Computed values

[HSE06] tetragonal Mg3Ge2 (No. 96), (101) face, 9.9 Å film: computed band-gap energy = 0.00 eV
[r2SCAN] triclinic Cu8Te3SeS4 (No. 1): computed band-gap energy = 0.00 eV
[PBEsol] Hf6CN2 (P-31m): computed band-gap energy = 0.00 eV
[PBEsol] tetragonal CrNbN (No. 129), (110) face, 4.2 Å film: computed band-gap energy = 0.00 eV
[HISS] Sr2PdAg (P21/m), (010) surface, 4.6 Å film: computed band-gap energy = 0.00 eV
[OFR2] monoclinic RhCrV4 (No. 10): computed band-gap energy = 0.00 eV
[r2SCAN] tetragonal Al4NiRh5 (No. 123), (110) face, 8.4 Å film: computed band-gap energy = 0.00 eV
[optB88-vdW] tetragonal Ga3IrCa (No. 107), (100) face, 8.4 Å film: computed band-gap energy = 0.00 eV
[HISS] orthorhombic Cu2SiS3 (No. 36), (110) face, 5.4 Å film: computed band-gap energy = 2.53 eV [expt.: bulk Cu2SiS3 (Cc): band gap 2.56 eV (powder)]
[HSE06] tetragonal Ga4V2Sc (No. 139), (101) face, 12.0 Å film: computed band-gap energy = 0.00 eV
[HSE06] tetragonal GaAgMg2Se4 (No. 121): computed band-gap energy = 2.47 eV
[sX-LDA] Ca4Pt2Pd (R-3m): computed band-gap energy = 0.00 eV
[HSE12s] AlY3Se2, film with its surfaces parallel to the (001) planes, about 13 Å thick (on the ordered crystal's own axes): computed band-gap energy = 0.00 eV
[HSE03] orthorhombic InAu12Sb3 (No. 42): computed band-gap energy = 0.00 eV
[HSE06] monoclinic Hg2Mg2SeTe3 (No. 6): computed band-gap energy = 1.40 eV
[HSE06] MoNb4, film with its surfaces parallel to the (110) planes, about 10 Å thick ({310} on the underlying cubic axes), with Ta for the outermost Nb: computed band-gap energy = 0.00 eV
[PBEsol] TbIr2Ge2, (100) film, about 8 Å thick, with Rh for the outermost Ir: computed band-gap energy = 0.00 eV
[PBEsol] orthorhombic Pd6TiHf2Mg3 (No. 65): computed band-gap energy = 0.00 eV
[evGW0@r²SCAN] rhombohedral PbSnPd2F12 (No. 166): computed band-gap energy = 4.54 eV
[HSE06+D3(BJ)] orthorhombic BiZnCu (No. 63): computed band-gap energy = 0.00 eV
[HISS] tetragonal AlAu2Pd2 (No. 139), (001) face, 9.0 Å film: computed band-gap energy = 0.00 eV
[HISS] monoclinic V2NiSe4 (No. 12): computed band-gap energy = 0.00 eV
[HSE12s] ZrHgS2 (R-3m): computed band-gap energy = 0.36 eV
[SOGGA] hexagonal Al5PdY3 (No. 189), (10-10) face, 12.1 Å film: computed band-gap energy = 0.00 eV
[PBEsol] orthorhombic Ni3La3Ge2 (No. 63), (010) face, 10.3 Å film: computed band-gap energy = 0.00 eV
[r²SCAN+D3(BJ)-ATM] monoclinic In2RbCsO2 (No. 8), (010) face, 5.3 Å film (remark: doubtful: the cells may differ in a second way, such as a distortion that only some of them made, so their differences needn't come from the stated change): computed band-gap energy = 0.80 eV
[MS-PBEl] rhombohedral Ag2Cu3Sc (No. 160): computed band-gap energy = 0.00 eV
[vdW-DF-C09] monoclinic Zr2Se3Te (No. 12), 2D form, 2 layers: computed band-gap energy = 0.00 eV
[HSE06] Y3Sc2InN6 (Pmm2): computed band-gap energy = 1.55 eV
[vdW-DF3-opt1] monoclinic PtLa6Se5 (No. 12), (010) face, 19.1 Å film: computed band-gap energy = 0.00 eV
[BLYP] monoclinic InPdPt (No. 12), (010) face, 6.2 Å film: computed band-gap energy = 0.00 eV
[HSE06] monoclinic Sc3Te4 (No. 12), (110) face, 3.9 Å film: computed band-gap energy = 0.00 eV